{"formula": "Nb-Pt compound Nb2Pt", "sg": "#140", "xc": "MACE-MPA-0 (machine-learned potential)", "atomic volume [A^3/atom]": 17.9}
{"formula": "Au-Ag-Zn compound Au2AgZn4", "sg": "#166", "xc": "DFT (r2SCAN)", "atomic volume [A^3/atom]": 16.6}
{"formula": "iridium monoboride", "sg": "#63", "xc": "DFT (r2SCAN)", "atomic volume [A^3/atom]": 11.5}
{"formula": "Zr2N", "sg": "I41/amd", "xc": "DFT (r2SCAN)", "atomic volume [A^3/atom]": 16.4}
{"formula": "hafnium tantalum gallium carbide HfTaGaC", "sg": "#164", "xc": "DFT (PBEsol)", "atomic volume [A^3/atom]": 14.9}
{"formula": "sodium lithium tungsten oxide Na2Li4W3O12", "sg": "#2", "xc": "DFT (PBEsol)", "atomic volume [A^3/atom]": 15.1}
{"formula": "tin platinum sulfide SnPtS4", "sg": "#10", "xc": "HSE06+D3", "atomic volume [A^3/atom]": 21.0}
{"formula": "cohenite (iron carbide)", "xc": "hybrid DFT (HSE06)", "atomic volume [A^3/atom]": 10.2, "experiment": "volume 9.67 Å³/atom (80 K, diffraction)"}
{"formula": "ordered Hg0.2Zn0.8Te", "sg": "#44", "xc": "Stillinger-Weber (force field)", "atomic volume [A^3/atom]": 29.4}
{"formula": "Mn-Cu-Ga compound MnCu2Ga3", "sg": "#123", "xc": "MACE-MPA-0 (machine-learned potential)", "atomic volume [A^3/atom]": 13.8}
{"formula": "Co-Pt-Ni compound Co4PtNi2", "sg": "#8", "xc": "DFT (r2SCAN)", "atomic volume [A^3/atom]": 11.6}
{"formula": "osmium iron phosphide OsFeP2", "sg": "#26", "xc": "DFT (r2SCAN)", "atomic volume [A^3/atom]": 12.4}
{"formula": "Sn2PbMg2Se2Te3", "sg": "Immm", "xc": "hybrid DFT (HSE06)", "atomic volume [A^3/atom]": 28.3}
{"formula": "Mg-Pd-Ga compound MgPdGa", "sg": "#189", "xc": "SevenNet-0 (machine-learned potential)", "atomic volume [A^3/atom]": 16.8}
{"formula": "Ti-Al-Cu compound TiAlCu3", "sg": "#160", "xc": "EAM (force field)", "atomic volume [A^3/atom]": 14.2}
{"formula": "In2 Se2 Te6 Zn5", "sg": "#8", "xc": "PET-OMAD-S+D3(BJ) (machine-learned potential)", "atomic volume [A^3/atom]": 27.5}
{"formula": "gold indium lead antimonide Au4InPbSb2", "sg": "#69", "xc": "DFT (PBEsol)", "atomic volume [A^3/atom]": 23.0}
{"formula": "niobium gallium carbide MAX phase", "sg": "#194", "xc": "SevenNet-l3i5 (machine-learned potential)", "atomic volume [A^3/atom]": 14.8}
{"formula": "Mo-Cr compound Mo8Cr", "sg": "#139", "xc": "hybrid DFT (HSE06)", "atomic volume [A^3/atom]": 15.0}
{"formula": "Co-Ni-Cu compound Co4Ni8Cu", "sg": "#12", "xc": "PET-OMat-S (machine-learned potential)", "atomic volume [A^3/atom]": 10.9}
{"formula": "iron cobalt boride FeCoB2", "sg": "#14", "xc": "PET-OMat-S (machine-learned potential)", "atomic volume [A^3/atom]": 7.8}
{"formula": "strontium hafnate", "sg": "#127", "xc": "DFT (LDA)", "atomic volume [A^3/atom]": 13.2}
{"formula": "Br1 Po1 Sb1", "sg": "#156", "xc": "PET-MAD-S 1.6+D3(BJ) (machine-learned potential)", "atomic volume [A^3/atom]": 33.1}
{"formula": "MgHf5Ir6", "sg": "Immm", "xc": "PET-OMat-S (machine-learned potential)", "atomic volume [A^3/atom]": 17.2}